Formula, Space group, System, experiment, Method, Remark, Volume per atom [Å³ per atom]
paramontroseite vanadium dioxide, -, (010) plane strained biaxially by -1.2%, unstrained VO2 (Pnma): volume 11.21 Å³/atom (diffraction), HSE06, -, 10
Hg2BC2, I4/mmm, -, -, optB88-vdW, -, 15
Zn2TiO4, P-3m1, -, Zn2TiO4 (P4322): volume 10.81 Å³/atom (diffraction), r2SCAN+rVV10, -, 11
potassium lithium titanium sulfide (KLi3TiS4), "P-43m, cubic", -, -, HSE06, -, 25
barium strontium tin telluride (BaSrSn2Te4), "P2/m, monoclinic", -, -, PBEsol, -, 35
Cs2KLuCl6, Fm-3m, -, -, MACE-MPA-0 (machine-learned potential), -, 35
HfSiC2, "Pmc2_1, orthorhombic", -, -, PET-OMAD-S (machine-learned potential), -, 12
HgCd2SSe2, "Cm, monoclinic", -, -, PBEsol, -, 27
hafnium nickel sulfide (Hf2NiS4), "Cm, monoclinic", -, -, r2SCAN, -, 19
potassium barium tantalum oxide (K2BaTa2O7), "I4/mmm, tetragonal", -, -, HSE06, -, 15
platinum indium phosphide (Pt5InP), "P4/mmm, tetragonal", -, -, r2SCAN, -, 16
tin nickel germanide (SnNi3Ge2), "P6/mmm, hexagonal", -, -, r2SCAN+rVV10, -, 15
lanthanum zinc silicide (LaZnSi), "P-6m2, hexagonal", (0001) plane strained biaxially by +2%, -, r2SCAN-L, -, 23
NiAgCu3 intermetallic, "Imm2, orthorhombic", (001) plane strained biaxially by -3%, -, HSE06, -, 13
BaPdO3, P6322, -, -, LDA, -, 16
dimanganese boride, "I4/mcm, tetragonal", -, volume 9.29 Å³/atom (diffraction), MS1, -, 8
InB3As2Sb2, R3m, -, -, PBEsol, -, 19
VPSe, "Immm, orthorhombic", -, -, HSE06, doubtful, 15
InAl3P2As2, "R3m, rhombohedral", (0001) plane strained biaxially by +2%, -, SevenNet-0 (machine-learned potential), -, 24
TaNb2B6, R-3m, -, -, HSE06, -, 9
molybdenum vanadium selenide (MoVSe4), "P-6m2, hexagonal", -, -, LDA, -, 19
cesium potassium palladium hydride (CsKPdH2), "I4mm, tetragonal", -, -, r2SCAN, -, 25
Rh4TiAl5, P4/mmm, -, -, PET-OMat-S (machine-learned potential), -, 14
L12 Au3Cu, -, -, volume 15.76 Å³/atom (diffraction), LDA, -, 15
B20 nickel monosilicide, "P2_13, cubic", -, NiSi (Pnma): volume 12.09 Å³/atom (diffraction), r2SCAN, -, 11
wurtzite ZnSe, P63mc, at 4 GPa, ZnSe (P63mc) at ambient pressure: volume 22.39 Å³/atom (diffraction), Stillinger-Weber (force field), -, 22
GaAl7N8, Cmmm, -1% biaxial strain in the (001) plane, -, PBEsol, -, 8
zirconium palladium nickel germanide (ZrPdNiGe), "F-43m, cubic", -, -, HSEsol, -, 15
Ti2SiC, "P4/mmm, tetragonal", uniaxial [100] strain of +0.5%, -, PBEsol, -, 13
lithium yttrium selenide (LiYSe2), "P4/mmm, tetragonal", -, -, PBEsol, -, 22
AuCd5 intermetallic, "P-62m, hexagonal", -, -, HSE06, -, 21
Zn3Se2Te, "I-4m2, tetragonal", -, -, Stillinger-Weber (force field), -, 25